Formula	Symmetry	Case	Functional	Remark	Result	measured
MnZnTe2	Cm, no. 8	(010) in-plane biaxial strain of +1.5%	HSE06	-	theoretical electronic band gap 2.05 eV	unstrained MnZnTe2 (alloy, F-43m): optical gap 2.0 eV (UV-vis-NIR absorption edge)
ordered Hf0.4Zr0.6N	I4/mmm, no. 139	-	PBEsol	-	ρ_calc 9.998 g cm⁻³; mean distance to the closest neighbouring atom 2.252 Å; a-axis lattice constant 3.203 Å; cell length c 22.69 Å; Zr-site bond length averaged over the 6 nearest neighbours 2.272 Å	-
ordered Ge0.5Si0.5O2	Fmmm, no. 69	-	r2SCAN+rVV10	doubtful: it includes the strain energy of another functional's geometry	heat of formation -2.34 eV per atom	-
In2AlSb2As	Imm2, no. 44	-	MACE-MPA-0 (machine-learned potential)	-	heat of formation -0.17 eV per atom	-
CuMnS2	R-3m, no. 166	using the CuMnSe2 cell parameters	PBEsol	-	theoretical electronic band gap 0.00 eV	-
ThIr5	P6/mmm	-	r2SCAN+SOC	-	heat of formation -0.47 eV per atom	-
ordered Cd0.75Zn0.25Se	P3m1, no. 156	+3% strain applied along the [11-20] axis	PBEsol	-	harmonic mean of the directional hole effective masses 0.168 mₑ; elastic strain energy 3.217 meV per atom; axial stress under uniaxial loading (tensile positive) 1.328 GPa	-
Co2AlCu	P-6m2, no. 187	-	PBE	-	electronic DOS in a window of about ±0.2 eV centered on the Fermi energy 1.089 states/eV per atom; Fermi velocity averaged over the Fermi surface 2.070 10⁵ m/s; spin polarization near E_F -48.27 %; maximum local spin moment 1.130 Bohr magnetons; isotropically averaged Drude plasma energy 4.413 eV; in-plane Drude plasma frequency 4.374 eV	-
Hg2SSe	Cm	+0.8% biaxial strain in the (010) plane	PBEsol	-	elastic strain energy 0.743 meV per atom; average in-plane stress (σ_xx + σ_yy)/2 (tensile > 0) 0.565 GPa	-
ZrTaSi4	F222	-	PBEsol	-	heat of formation -0.62 eV per atom	-
SrPbBr4	P4/nmm, no. 129	-	PET-MAD-S 1.6+D3(BJ) (machine-learned potential)	without LO-TO splitting	top zone-centre optical mode 171 cm-1	-
K6FeSi2O8	P-1, no. 2	-	PBE+U	-	maximum local spin moment 3.710 Bohr magnetons	-
Na2S	P42/mnm	-	rev-vdW-DF2	-	CBM effective mass 0.30 mₑ	-
ordered Sn0.2Si0.8C	P3m1, no. 156	at 6 GPa	GFN1-xTB (tight binding)	-	mean atomic volume 11.3 Å³/atom	-
SiC	P3m1, no. 156	(10-10) in-plane biaxial strain of +1.2%	PBEsol	-	cell length c 12.74 Å; ρ_calc 3.159 g cm⁻³; mean distance to the closest neighbouring atom 1.889 Å; shortest C–neighbor distance in the first coordination shell 1.888 Å; maximum first-shell bond length around carbon 1.912 Å; out-of-plane strain ε_⊥ for the (10-10) orientation -0.404 %	unstrained SiC (α (hexagonal), P63mc): density 3.217 g/cm³
GeBi2Te4	I-4m2, no. 119	-	PET-OMat-S (machine-learned potential)	without LO-TO splitting	top zone-centre optical mode 105 cm-1	GeBi2Te4 (R-3m): highest zone-centre phonon 152 cm⁻¹ (single crystal, 300 K, Raman scattering)
Ga5AlP3As3	Cm, no. 8	-	LDA	doubtful: it includes the strain energy of another functional's geometry	heat of formation -0.39 eV per atom	-
KYZn2Sb2	Pmm2	at 3 GPa	LDA	-	mean atomic volume 22.8 Å³/atom	-
ordered Cs0.5Li0.5Ta0.5Nb0.5O3	R3m, no. 160	-	r2SCAN	-	theoretical E_g (direct) 3.266 eV	-
Ti3SeS2	Cm, no. 8	-1.6% strain applied along the [100] axis	PBEsol	-	maximum first-shell bond length around sulfur 2.515 Å; mean transverse strain ε_trans 0.331 %	-
Hg6S5Se	P3m1	-	LDA	-	heat of formation -0.22 eV per atom	-
Co2Al13Pb	Amm2, no. 38	-	PBE	-	electronic DOS in a window of about ±0.4 eV centered on the Fermi energy 0.524 states/eV per atom	-
Sc2TiSiO7	Cm, no. 8	-3.6% (001) biaxial strain, out-of-plane dimension fixed	PBE	-	elastic strain energy 37.64 meV per atom; average in-plane stress (σ_xx + σ_yy)/2 (tensile > 0) -13.73 GPa	-
Ti3Nb2CN4	R3m	-1% uniaxial strain along [0001]	PBEsol	-	a-axis lattice constant 3.027 Å; cell length c 37.32 Å; ρ_calc 6.686 g cm⁻³; mean distance to the closest neighbouring atom 2.134 Å; shortest N–neighbor distance in the first coordination shell 2.096 Å; maximum first-shell bond length around nitrogen 2.188 Å	-